Calculated properties

Formula & Symmetry & Case & measured & Functional & Remark & Result \\
\hline
monoclinic CaGa$_{2}$C$_{2}$ & P2/m & - & - & r2SCAN+rVV10 & - & mean density of states in a window of roughly ±0.2 eV centred on E$_{F}$ 0.296 states/eV per atom \\
HfTiSn2O8 & P3m1 & +1% uniaxial strain along [0001] & - & DFT-PBE & doubtful & m$_{h}$* (harmonic average over directions) 3.760 m0 \\
NaCl-type SnSb & - & +2% uniaxial strain along [111], other dimensions held & - & DFT-PBE & - & strain energy E$_{s}$ 1.729 meV per atom \\
tetragonal HfTiO$_{4}$ & I$\bar{4}$m2 & - & - & PET-OMAD-S (machine-learned potential) & - & mean atomic volume 12.6 Å3/atom \\
LuYAl2O6 & P4/mmm & - & - & r2SCAN+rVV10 & - & m$_{h}$* (harmonic average over directions) 0.757 m0 \\
tetragonal Zr$_{2}$Ti$_{3}$N$_{5}$ & I4/mmm & +1.5% biaxial strain in the (001) plane, other dimensions held & - & PET-MAD-S 1.6 (machine-learned potential) & - & strain energy E$_{s}$ 8.878 meV per atom; average in-plane stress (tensile positive) 8.524 GPa \\
HfZrS$_{2}$Se$_{2}$ & - & 2D form & - & DFT-PBEsol & - & theoretical min. direct gap 0.627 eV \\
hexagonal HfMoS$_{4}$ & P$\bar{6}$m2 & - & - & r2SCAN+rVV10 & - & theoretical energy band gap 0.00 eV \\
CdSn3O4 & - & sheet, +2% uniaxial strain in its plane, at right angles to a shortest lattice vector & - & DFT (LDA) & doubtful & ionisation energy 4.50 eV \\
rutile-type ZnF$_{2}$ & - & - & band gap 7.0 eV & PBE+U & - & theoretical min. direct gap 3.965 eV \\
rhombohedral Ti$_{2}$CN & R$\bar{3}$m & - & - & DFT-PBE & - & mean density of states in a window of roughly ±0.2 eV centred on E$_{F}$ 0.340 states/eV per atom; Fermi-surface average of v$_{F}$ 5.853 10⁵ m/s \\
tetragonal SnF$_{2}$ & - & +1% biaxial strain in the (001) plane & unstrained SnF2 (monoclinic, C2/c): density 4.87 g/cm³ (single crystal) & DFT-PBEsol & - & unit cell dimension a 5.101 angstrom; c lattice constant 8.139 angstrom; D$_{calc}$ 4.915 g/cm^3; average nearest-neighbor distance ⟨d$_{NN}$⟩ 2.126 angstrom; smallest first-neighbour distance of tin 2.126 angstrom; longest Sn bond length in the first coordination shell 2.332 angstrom \\
rhombohedral Ni$_{2}$Al$_{5}$ & R$\bar{3}$m & +0.8% biaxial strain in the (0001) plane & - & DFT-PBEsol & - & mean density of states in a window of roughly ±0.2 eV centred on E$_{F}$ 0.394 states/eV per atom; strain energy E$_{s}$ 1.345 meV per atom; average in-plane stress (tensile positive) 1.856 GPa \\
hexagonal HfSi$_{2}$ & P6/mmm & - & HfSi2 (Cmcm): volume 16.23 Å³/atom (diffraction) & MACE-MPA-0 (machine-learned potential) & - & mean atomic volume 16.9 Å3/atom \\
orthorhombic Ag$_{12}$Sn$_{3}$Sb & Pmm2 & -1.5% uniaxial strain along [100] & - & MACE-MPA-0 (machine-learned potential) & - & mean atomic volume 19.5 Å3/atom \\
ZrWC2 & P-6m2 & +2% biaxial strain in the (0001) plane & - & DFT-PBEsol & - & frequency of the lowest Γ-point optical mode (negative values denote imaginary frequencies) 130.2 cm-1 \\
FePt2 & P-3m1 & on the lattice of FeCo2 & - & rVV10 & - & theoretical energy band gap 0.00 eV \\
trigonal Sn$_{6}$O & P$\bar{3}$1c & - & - & GFN1-xTB (tight binding) & - & bulk modulus B 187 GPa \\
cubic Na$_{3}$As & Fm$\bar{3}$m & -1% uniaxial strain along [110] & - & SevenNet-0+D3(BJ) (machine-learned potential) & - & strain energy E$_{s}$ 0.136 meV per atom; uniaxial stress (+ tensile, − compressive) -0.200 GPa \\
trigonal Pb$_{2}$SnZr$_{3}$O$_{9}$ & P$\bar{3}$m1 & on the lattice of Pb2SnTi3O9 & - & PBE+U & - & theoretical min. direct gap 2.095 eV \\
Sr2SnPbO6 & P4/mmm & - & - & SevenNet-l3i5 (machine-learned potential) & - & bulk modulus B 119 GPa \\
WSTe & - & 2D form, +1% biaxial strain in its plane & - & DFT-PBE & - & frequency of the lowest Γ-point optical mode (negative values denote imaginary frequencies) 148.9 cm-1 \\
cubic InGaSb$_{2}$ & F$\bar{4}$3m & - & - & PBEsol+D3 & - & formation energy from the elements -0.08 eV per atom \\
WZrS3Te & P-6m2 & - & - & DFT (LDA) & - & theoretical energy band gap 0.00 eV \\
rhombohedral Hf$_{3}$N$_{2}$ & R3m & +1.6% biaxial strain in the (10-10) plane & - & DFT-PBE & - & mean atomic volume 14.3 Å3/atom \\
Hf2ZrWC4 & C2/m & -1.5% biaxial strain in the (100) plane & - & SevenNet-l3i5 (machine-learned potential) & - & strain energy E$_{s}$ 7.973 meV per atom; average in-plane stress (tensile positive) -7.119 GPa \\
tetragonal LiReSbBi & I4/mmm & - & - & DFT-PBEsol & - & mean density of states in a window of roughly ±0.2 eV centred on E$_{F}$ 0.731 states/eV per atom; spin polarisation near the Fermi level 3.74 % \\
monoclinic HfSSe & C2/m & - & - & DFT-PBE & doubtful: it includes the strain energy of another functional's geometry & formation energy from the elements -1.52 eV per atom \\
rhombohedral Al$_{2}$TeSe & R3m & - & - & PET-OMat-S+D3(BJ) (machine-learned potential) & - & frequency of the lowest Γ-point optical mode (negative values denote imaginary frequencies) 26.74 cm-1 \\
orthorhombic ZrMo$_{2}$TiSi$_{4}$ & Pmm2 & - & - & DFT (LDA) & - & formation energy from the elements -0.40 eV per atom \\
beta-quartz GeO$_{2}$ & P6$_{2}$22 & - & GeO2 (rutile, P42/mnm): optical gap 5.35 eV (direct-allowed transition) & WC & - & theoretical min. direct gap 3.355 eV \\
trigonal BaFe$_{2}$Si$_{2}$O$_{8}$ & P$\bar{3}$c1 & - & - & PBE+U & - & theoretical E$_{g}$ sampled on the k-grid (possibly larger than the full-zone gap, set to 0 when less than 0.1 eV) 3.28 eV \\